Calculated properties

* tin carbide Sn<sub>3</sub>C [P3m1]: r²SCAN+rVV10 ΔE<sub>f</sub> 0.56 eV atom⁻¹
* VSSe, sheet, on the lattice of MoSSe: MS2 magnetic moment 0.33 μ_B/atom
* zinc indium germanide ZnInGe [F-43m], in the LiInGe lattice: GGA-PBE DOS near E<sub>F</sub> (about ±0.2 eV) 0.498 states/eV per atom, mean Fermi speed 9.310 10⁵ m/s
* cadmium mercury selenide CdHgSe<sub>2</sub> [P3m1]: PBE0 calculated energy gap 0.93 eV
* TaNO [C2/m]: GGA-PBEsol ΔE<sub>f</sub> -2.00 eV atom⁻¹
* molybdenum tungsten sulfide MoW<sub>3</sub>S<sub>8</sub> [R3m], (0001) in-plane biaxial strain of -1.5%: HSE calculated minimum direct energy gap 2.079 eV; vs measured: Mo0.25W0.75S2 (alloy, P63/mmc): band gap 2.27 eV (1 layer, 300 K, scanning tunnelling spectroscopy)
* TaSiGe<sub>2</sub> [R3m]: GGA-PBEsol ΔE<sub>f</sub> 0.63 eV atom⁻¹
* SnGeO<sub>4</sub> [Cmmm], ε = +1.5% along [100], all other strain components zero: rigid-ion Morse (force field) (remark: without LO-TO splitting) highest optical phonon frequency at Γ 897 cm^-1
* AsSb3Se3Te3, sheet: DFT-LDA calculated minimum direct energy gap 0.820 eV
* RhCu<sub>3</sub> intermetallic [Cmme]: vdW-DF DOS near E<sub>F</sub> (about ±0.2 eV) 0.770 states/eV per atom
* scandium gallium aluminum oxide ScGa<sub>2</sub>AlO<sub>6</sub> [P4/mmm], at p = 6 GPa: MACE-MPA-0 (machine-learned potential) mean atomic volume 11.5 Å³ per atom
* indium scandium aluminum nitride InScAlN<sub>3</sub> [P3m1]: BLYP electron band mass 0.29 m₀
* magnesium lead sulfide MgPbS<sub>2</sub> [R3m]: r²SCAN+rVV10 ΔE<sub>f</sub> -1.02 eV atom⁻¹
* hafnium titanium tungsten nitride HfTi<sub>2</sub>W<sub>3</sub>N<sub>6</sub> [P3m1], biaxially strained by +2% in the (0001) plane, cell otherwise fixed: GGA-PBEsol DOS near E<sub>F</sub> (about ±0.4 eV) 0.399 states/eV per atom, E(ε) − E(0) 17.76 meV per atom, mean biaxial stress (tension positive) 13.78 GPa
* AuAg<sub>3</sub> intermetallic [R-3m]: WC DOS near E<sub>F</sub> (about ±0.2 eV) 0.267 states/eV per atom, mean Fermi speed 13.33 10⁵ m/s
* InAlAsSb [P3m1], ε = -3% along [11-20], all other strain components zero: PBEsol+D3 DOS near E<sub>F</sub> (about ±0.2 eV) 0.051 states/eV per atom
* GeSi<sub>3</sub> [P3m1], (0001) in-plane biaxial strain of +2.4%: PW91 (remark: doubtful: the gap is so narrow that the bands may be inverted) electron band mass 0.12 m₀
* BiSbTe<sub>3</sub>, two-dimensional (2D) nanosheet, ε<sub>yy</sub> = +1.5%, other strain components zero, y in-plane and ⊥ shortest lattice vector: PBE+D4 E(ε) − E(0) 1.262 meV per atom, σ<sub>2D</sub> (uniaxial, tensile positive) 0.862 N/m
* GeSi<sub>9</sub>C<sub>2</sub> [Cm], (010) in-plane biaxial strain of -1.5%: GGA-PBEsol DOS near E<sub>F</sub> (about ±0.4 eV) 0.128 states/eV per atom, E(ε) − E(0) 5.478 meV per atom, mean biaxial stress (tension positive) -3.533 GPa
* spinel CdAl<sub>2</sub>O<sub>4</sub>: SevenNet-0+D3(BJ) (machine-learned potential) ΔE<sub>f</sub> -2.53 eV atom⁻¹; vs measured: formation enthalpy -1917 kJ/mol (298 K, Kubaschewski's thermochemical tables)
* cadmium aluminum oxide CdAl<sub>4</sub>O<sub>7</sub> [C2/c], ε = +2.4% along [100], all other strain components zero: PBE0@PBE calculated energy gap 5.44 eV
* molybdenum tin sulfide Mo<sub>3</sub>SnS<sub>8</sub> [Pmm2], (010) in-plane biaxial strain of -1.2%: DFT-LDA (remark: doubtful: the average over energy may be far from the value at the Fermi level itself, and can even change the other way) DOS near E<sub>F</sub> (about ±0.4 eV) 0.229 states/eV per atom
* tungsten rhenium oxide WReO<sub>6</sub> [P4/mmm], at p = 10 GPa: GGA-PBE mean atomic volume 13.3 Å³ per atom
* scandium indium nitride Sc<sub>3</sub>InN<sub>4</sub> [Pm-3m], at p = 20 GPa: MACE-MPA-0 (machine-learned potential) minimum optical phonon frequency ω<sub>min</sub> at the Γ point (imaginary modes negative) 173.2 cm^-1
* Na<sub>3</sub>AuH<sub>4</sub>O<sub>4</sub> [Cm]: GGA-PBEsol ΔE<sub>f</sub> -1.04 eV atom⁻¹
* cadmium magnesium sulfide CdMg<sub>4</sub>S<sub>5</sub> [R3m]: SevenNet-0 (machine-learned potential) (remark: without LO-TO splitting) highest optical phonon frequency at Γ 350 cm^-1
* tungsten germanide WGe<sub>2</sub> [I4/mmm]: GGA-PBEsol DOS near E<sub>F</sub> (about ±0.2 eV) 0.281 states/eV per atom, mean Fermi speed 4.671 10⁵ m/s
* GaB5N3As3 [Cm]: vdW-DF-cx calculated energy gap 0.00 eV
* normal spinel Mg<sub>2</sub>SnO<sub>4</sub>, at p = 2.5 GPa: rigid-ion Morse (force field) mean atomic volume 11.4 Å³ per atom
* cobalt nickel germanide Co<sub>3</sub>NiGe<sub>2</sub> [Pm], [100]–[010] shear strain: +3%: GGA-PBEsol calculated energy gap 0.00 eV
* rubidium chromium tungsten oxide Rb<sub>2</sub>CrW<sub>5</sub>O<sub>18</sub> [Cmmm]: r²SCAN magnetic moment 0.08 μ_B/atom
* orthorhombic MgGeN<sub>2</sub> [Pna2<sub>1</sub>]: GLLB-SC electron band mass 0.28 m₀